crystal, space group, theory, result, experiment
SrHfWO₆, "P3̄1c, #163", r2SCAN, bulk modulus 101 GPa, -
CaGaAlSe₄, "P4/nbm, #125", r2SCAN+rVV10, energy above hull 13 meV/atom; cohesive energy 4.10 eV/atom; density 4.34 g/cm³, -
Hf₃RuAl₃Ge₂, "P6̄2m, #189", r2SCAN, energy of formation -0.6 eV/atom, -
Sn₃AsSe₂, "I4/mmm, #139", r2SCAN+rVV10, theoretical band gap with spin-orbit coupling 0.00 eV, -
Na₆RuF₁₂, "P1̄, #2", r2SCAN, other spins edge below the valence band top 0.04 eV; other spins edge above the conduction band bottom 2.31 eV, -
La₂RhRuO₈, "P1̄, #2", r2SCAN, theoretical band gap 0.2 eV, -
NaLiCoBr₄, "I4̄, #82", HSE06, sizes of the largest moments within atomic spheres (Co) 2.63 μB, -
CaGeN, "P4/nmm, #129", r2SCAN, energy of formation -0.8 eV/atom, -
C₁₃H₁₃BrN₂O₂, "P2₁, #4", r2SCAN+rVV10, electron density of states mass 8.0 m_e; effective density of conduction states at 300 K 5.7e+20 per cm³; distance to the next conduction band 0.00 eV; hole mass 14 m_e; hole density of states mass 7.3 m_e; effective density of valence states at 300 K 5e+20 per cm³, -
Sr₂PdCuIn₄, "Amm2, #38", r2SCAN, interband ε2 (3 eV) 13; interband ε2 (5 eV) 3.9, -
Cs₂RbSn₂F₇, "C2/m, #12", r2SCAN, energy above hull 66 meV/atom; cohesive energy 3.91 eV/atom; density 4.28 g/cm³; formation energy with spin-orbit coupling -2.670 eV/atom, -
SrGa₂Br₆, "R3, #146", r2SCAN+rVV10, "electrons per atom (filled shells, Ga 4s) 1.1; band centre from the valence band top (filled shells, Ga 4s) -6.25 eV; electrons per atom (filled shells, Ga 4p) 1.7; electrons per atom (filled shells, Br 4p) 5.4; band centre from the valence band top (filled shells, Br 4p) -2.04 eV", -
KSrAs, "Pnma, #62", r2SCAN+rVV10, field gradient Vzz (K) -0.82 ×10²¹ V/m²; field gradient's asymmetry (K) 0.82; quadrupole coupling size (K) 1.20 MHz; highest NQR line (K) 0.665 MHz; field gradient Vzz (Sr) 3.18 ×10²¹ V/m²; field gradient's asymmetry (Sr) 0.44, -
K₁₀SrSn₁₂, "I4̄3m, #217", r2SCAN, field gradient Vzz (Sr) 0.00 ×10²¹ V/m²; field gradient Vzz (Sn) -9.54 ×10²¹ V/m²; field gradient's asymmetry (Sn) 0.90, -
Cs₂Sc₂ZrTe₆, "C2/m, #12", r2SCAN+rVV10, distance to the next valence band 0.00 eV, -
Sc₈Cu₂In, "C2/m, #12", r2SCAN, mean field temperature 45 K; Curie Weiss temperature 44 K; magnon bandwidth 130 meV, -
C₆H₁₀N₂O₄, "Ibam, #72", r2SCAN+rVV10, volume 8 Å³/atom, "volume 8.17 Å³/atom (293 K, diffraction)"
Y₂Rh₂Ga, "C2/c, #15", r2SCAN, permittivity at 633 nm (ε1) -0.12; permittivity at 633 nm (ε2) 18, -
ZnGa₂Te₃Se, "P1, #1", HSE06, theoretical least direct gap 2.00 eV; theoretical band gap with spin-orbit coupling 1.57 eV; theoretical least direct gap with spin-orbit coupling 1.75 eV, -
K₂CuBr₄, "P4/mmm, #123", HSE06, theoretical band gap 2.2 eV, -
SrZrO3, Cmcm, r2SCAN, mean Bader basin volume (Sr) 16.6 Å³; mean Bader basin volume (Zr) 9.9 Å³; mean Bader basin volume (O) 14.4 Å³, -
Ag4Au7Al, P-3m1, r2SCAN, interband ε2 (0.5 eV) 100; interband ε2 (0.75 eV) 41; interband ε2 (1 eV) 25; interband ε2 (1.25 eV) 16; interband ε2 (1.5 eV) 11; interband ε2 (2 eV) 4.8, -
Chevrel phase HoMo₆S₈, -, r2SCAN, mean Bader charge (Ho) 2.02 e; mean Bader charge (Mo) 0.98 e; mean Bader charge (S) -0.99 e, -
CaCr2HfO6, R3, r2SCAN+U, shear modulus 87.9 GPa; Young's modulus 226 GPa; Poisson ratio 0.29; density 6.27 g/cm³; hydrostatic bulk modulus 170 GPa; universal anisotropy index 0.25, -
Na3CdIn2O6, C2/m, r2SCAN, site moments (Cd) 0.11 μB, -
MnSnGeO₅, "C2/c, #15", r2SCAN+U shifted to the HSE06 gap, refractive index at long wavelengths 1.87; electronic permittivity 3.48; refractive index at 589 nm 1.90; birefringence at long wavelengths 0.038; birefringence at 589 nm 0.039; Abbe number 36, -
Rb2NaHgF6, I4/mmm, r2SCAN shifted to the HSE06 gap, refractive index at long wavelengths 1.78; electronic permittivity 3.16; refractive index at 589 nm 1.34; birefringence at long wavelengths 0.032; birefringence at 589 nm 0.315; onset of direct absorption at 1 per μm 1.40 eV, -
Hf₄Fe₂In₅, "P2/m, #10", r2SCAN, shear modulus 59.8 GPa; Young's modulus 149 GPa; Poisson ratio 0.25; density 10.5 g/cm³; hydrostatic bulk modulus 98.7 GPa; universal anisotropy index 0.28, -
MgGeF₆·6H₂O, "P2₁/c, #14", HSE06, theoretical band gap 7.2 eV, -
Sr₃In₃Sn₈, "Immm, #71", r2SCAN, "electrons per atom (filled shells, In 5s) 1.4; band centre from the Fermi level (filled shells, In 5s) -4.80 eV; electrons per atom (filled shells, In 5p) 1.9; band centre from the Fermi level (filled shells, In 5p) -3.50 eV; electrons per atom (filled shells, Sn 5s) 1.6; band centre from the Fermi level (filled shells, Sn 5s) -7.04 eV", -
LiTlSrF6, P312, r2SCAN, field gradient Vzz (Li) -0.062 ×10²¹ V/m²; field gradient's asymmetry (Li) 0.00; quadrupole coupling size (Li) 0.060 MHz; highest NQR line (Li) 0.030 MHz; field gradient Vzz (Tl) 7.04 ×10²¹ V/m²; field gradient's asymmetry (Tl) 0.00, -
Y₄Fe₂InGe₄, "C2/m, #12", r2SCAN, plasma frequency 2.01 eV; rms Fermi velocity 2.84 ×10⁵ m/s; resistivity times mean free path 37.4 ×10⁻¹⁶ Ω m²; lowest plasma frequency 1.84 eV; highest plasma frequency 2.09 eV; resistivity times mean free path along best axis 34.1 ×10⁻¹⁶ Ω m², -